Calculated properties

PBEsol predicts that W substituting for Pd in PdAl (P213) (1 in 16) has a substitution energy of 3.47 eV.
r2SCAN predicts that a neutral In vacancy (site 3 of 6) in In6Ga2N5As3 (P3m1) (48-atom cell, from the pure elements) has a formation energy of 5.14 eV.
PBEsol gives the tetragonal Ti₄Fe (110) surface (#87) (thickness t = 15.0 Å) a computed band gap of 0.00 eV.
r2SCAN+rVV10 predicts that the tetragonal VFePtPd (100) surface (#119) (thickness t = 7.5 Å) (remark: doubtful) has a computed band gap of 0.00 eV.
HSE06 gives the orthorhombic VNiGe (110) surface (#62) (thickness t = 9.3 Å) a density of states within about 0.2 eV of the Fermi level of 0.442 states/eV per atom.
r2SCAN+rVV10 predicts that a Pt dopant on a Cu site in orthorhombic CuGeO₃ (1 of 6 replaced) (remark: not the ground state) has a substitution energy of 1.48 eV.
r2SCAN+D3(BJ)-ATM gives an atomically thin sheet of trigonal TaNbAgS₄ (#156) (number of layers: 2) a density of states within about 0.2 eV of the Fermi level of 0.373 states/eV per atom.
r2SCAN predicts that trigonal Fr₄K₂ICl₅ (#164) has a hole mass (harmonic mean over directions) of 1.828 m_e, a shear modulus (Hill average) of 6.21 GPa, a Young's modulus (Hill average) of 16.24 GPa, an elastic constant C11 of 21.21 GPa, an elastic constant C12 of 8.25 GPa and an elastic constant C13 of 12.12 GPa.
PBEsol predicts that an Ag dopant on a Pd site (site 4 of 4) in tetragonal ZrMn₂Pd₉ (#123) (1 of 18 replaced) has a substitution energy of 0.49 eV.
LDA (VWN) gives a sheet of MnS2 (P-3m1) (3 layers) a net magnetic moment of 0.96 μB/atom.
r2SCAN+D3(BJ)-ATM+SOC predicts that the (100) surface of V5Ge (Cmmm) (6.2 Å film) has a work function of 4.91 eV.
HSE06 gives the orthorhombic Zn₂NBr (100) surface (#33) (thickness t = 9.3 Å) a computed smallest direct gap of 2.871 eV. As measured, bulk Zn2NBr (Pna21) has a band gap of 3.28 eV.
HSE06 gives Sn3SiO8 (P-4m2) a computed band gap of 4.12 eV.
HSE06 predicts that InAl4AsSb4 (Imm2) has a computed band gap of 1.64 eV.
r2SCAN gives a S dopant on a P site (next to 3 Pd) in hexagonal La₂PtPdP₂ (#187) (1 of 8 replaced) a density of states within about 0.4 eV of the Fermi level of 0.432 states/eV per atom.
EAM (force field) gives Ni4Cu (I4/mmm) a shear modulus (Hill average) of 81.98 GPa, a Young's modulus (Hill average) of 211.3 GPa, an elastic constant C11 of 301.9 GPa, an elastic constant C12 of 65.39 GPa, an elastic constant C13 of 135.0 GPa and an elastic constant C33 of 227.1 GPa.
r2SCANh predicts that monoclinic Cu₄CoSi₂S₇ (#5) (remark: not the ground state) has a computed band gap of 1.43 eV.
r2SCAN gives a Bi dopant on a Se site (site 1 of 2) in a sheet of Sb₂Se₃ (1 of 18 replaced) (remark: doubtful: the result may have an error that comes from the set-up or the analysis) a work function of 4.48 eV.
r2SCAN+SOC gives rhombohedral InBP₂ (#160) a density of states within about 0.4 eV of the Fermi level of 0.060 states/eV per atom.
LDA predicts that the rhombohedral Ti₂W₃ (0001) surface (#166) (thickness t = 13.7 Å) has a density of states within about 0.2 eV of the Fermi level of 1.153 states/eV per atom.
PBEsol predicts that a Se dopant on a S site (next to 1 Mo and 2 W) in a sheet of WMoS₂Te₂ (1 of 12 replaced) has a substitution energy of 0.31 eV.
HSE06 gives a Sn dopant on a Nb site (next to 9 Nb and 5 Ta) in monoclinic Ta₂Nb₅ (#12) (1 of 20 replaced) (remark: doubtful) a substitution energy of -0.77 eV.
CAM-B3LYP predicts that monoclinic AuCuAl₂Te₄ (#5) has a computed band gap of 4.30 eV.
PBEsol predicts that rhombohedral Ru₃IrS₈ (#148) has a bulk modulus of 195 GPa.
r2SCAN predicts that a Na dopant on a Hf site in AlB2-type HfB₂ (1 of 8 replaced) has a lattice constant a of 3.135 Å, a lattice constant c of 3.506 Å, a mean distance from the doped site to its 12 nearest neighbours of 2.535 Å and a change in volume per atom of 0.703 %.
BEEF-vdW predicts that orthorhombic Sc₃InTi₂Zn₂N₂ (#69) (remark: doubtful: the cell and its end members may not have kept one structure) has an energy of mixing from Sc2TiZnN and In2TiZnN in the P4/mmm structure of -0.139 meV/atom.
r2SCAN+SOC gives the (001) surface of NbAu2 (I4/mmm) (6.0 Å film) (remark: doubtful) a density of states within about 0.2 eV of the Fermi level of 1.087 states/eV per atom.
HSE06 predicts that the (010) surface of Ca5As4P4 (C2/m) (6.0 Å film) has a surface energy of 0.62 J/m2.
HSE06 predicts that Ga2Al2PSb3 (Cm) has a formation energy of -0.31 eV/atom.
HSE06 gives the trigonal Tl₂CrF₆ (101̄1) surface (#164) (thickness t = 10.4 Å) an electron affinity of 6.19 eV.
r2SCAN+SOC gives the neutral Sr vacancy (20-fold site) in monoclinic SrPd₂Zn (#12) (36-atom supercell, elemental reference states) (remark: doubtful: it includes the strain energy of another functional's geometry) a formation energy of 1.75 eV.
r2SCAN+D3(BJ)-ATM gives the hexagonal BaMo₃Se₃ (101̄0) surface (#176) (thickness t = 7.7 Å) a work function of 2.52 eV.